formula  space group  case  experiment  method  remark  result
PdCu₃  #25  -  PdCu3 (P4/mmm): volume = 12.50 Å³/atom (diffraction)  PET-MAD-S 1.6 (machine-learned potential)  -  cell volume per atom 12.4 Å3/atom
Nb₂Ni₄Al₃Ge₃  #139  -  -  HSE06  -  calculated bandgap 0.00 eV
Rh₃AsP  #24  +2.4% biaxial strain in (100), no Poisson relaxation  -  PET-OMat-S (machine-learned potential)  -  lowest zone-center optical phonon frequency (negative if imaginary) -41.82 cm-1
fergusonite LuTaO₄  #15  -  LuTaO4 (phase not stated): density = 9.75 g/cm³  r2SCAN  -  ρ 9.821 g cm⁻³; nearest-neighbor distance averaged over all atoms 1.953 Å; cell parameter a 6.918 Å; b lattice parameter 10.83 Å; cell length c 5.025 Å; angle β between the conventional lattice vectors a and c 131.0 °
Ba₂AuP  #160  -  -  PBEsol  -  calculated bandgap 0.75 eV
BaCdO₂  #166  -  -  WC  -  calculated direct gap Eg,dir 2.059 eV
In₂PtAg  #123  -  -  LAK  -  density of states within about 0.2 eV of the Fermi energy 0.296 states/eV per atom
GaIn₃As₄  #10  external pressure of 6 GPa  -  PET-OMAD-S (machine-learned potential)  without LO-TO splitting  highest Γ-point phonon frequency 217 cm-1
NbFeAs  F-43m  -  -  r2SCAN  -  E_form -0.47 eV/atom
Ca₂MgSe₃  #164  -  -  PBE0-1/3  -  calculated bandgap 4.41 eV
delta′-NbN  -  -  -  SCAN  -  density of states within about 0.2 eV of the Fermi energy 0.194 states/eV per atom; average Fermi velocity 4.369 10⁵ m/s
FeSeS  Pmn21  -  -  LDA  -  conduction-band effective mass 1.32 m_0
ZnAlAsO  #29  -  -  SevenNet-l3i5 (machine-learned potential)  without LO-TO splitting  highest Γ-point phonon frequency 559 cm-1
K₂Na₂HfTe₄  #21  -  -  PBEsol  -  harmonic mean of the directional hole effective masses 0.834 m_0
Zr5Al  Cmmm  on the lattice of Zr5In  -  SOGGA11  -  calculated bandgap 0.00 eV
CaMgVI6  P312  +1% biaxial strain in the (0001) plane  -  r²SCAN+rVV10  -  magnetic moment per atom 0.33 μB/atom
HfPdNiAl  P63mc  -  -  AM05  -  E_form -0.72 eV/atom
MgCd₃S₃Se  #8  -  -  PBEsol  -  conduction-band effective mass 0.14 m_0
SrMg₂F₆  #162  -  -  r2SCAN  doubtful  harmonic mean of the directional hole effective masses 5.868 m_0
BaSr₃S₄  #65  -  -  vdW-DF2  -  calculated bandgap 2.48 eV
Rb₂LuScS₄  #10  -  -  PBEsol  -  calculated direct gap Eg,dir 1.771 eV
BaCu₂Se₂  #141  -  -  r2SCAN  without LO-TO splitting  highest Γ-point phonon frequency 306 cm-1
Hg₂TiSe₂S₂  #42  -  -  HISS  -  calculated direct gap Eg,dir 2.273 eV; harmonic mean of the directional hole effective masses 0.659 m_0
K2NiF4-type Ca₂SiO₄  #139  +1% isotropic strain within the (100) plane  unstrained Ca2SiO4 (P21/c): volume = 12.32 Å³/atom (diffraction)  PBEsol  -  cell volume per atom 10.7 Å3/atom
LiAlO₂  #122  -  -  r2SCAN  -  ε(0) 5.8
Ga₄P₃As  #156  +1% biaxial strain in (112̄0), no Poisson relaxation  -  PBEsol  without LO-TO splitting  highest Γ-point phonon frequency 364 cm-1
CaWO4  I41/a  at 3 GPa  -  PET-OMat-S (machine-learned potential)  -  lowest zone-center optical phonon frequency (negative if imaginary) 64.97 cm-1
MgCu₂O₄  #88  -  -  r2SCAN  -  ρ 5.331 g cm⁻³; nearest-neighbor distance averaged over all atoms 1.871 Å; cell parameter a 5.368 Å; cell length c 9.313 Å; average distance from the Mg site to its 8 nearest neighbors 2.260 Å
ScPtGa  #194  at the lattice parameters of TiPtGa  -  r2SCAN  -  calculated bandgap 0.00 eV
InGa3N4  P-43m  +2% uniaxial strain along [110]  In0.25Ga0.75N (alloy, wurtzite, P63mc): band gap = 2.71 eV (film, spectroscopic ellipsometry)  CAM-B3LYP  -  calculated direct gap Eg,dir 4.919 eV
beta-cristobalite SiO₂  #122  +1% strain applied along the [110] axis  unstrained SiO2 (P3121): volume = 12.58 Å³/atom (diffraction)  r²SCAN+rVV10  -  cell volume per atom 14.6 Å3/atom
H₃SBr  #160  +3% strain applied along the [11̄00] axis  -  r²SCAN+D4  -  strain energy 0.925 meV per atom; σ (uniaxial, tension positive) 0.681 GPa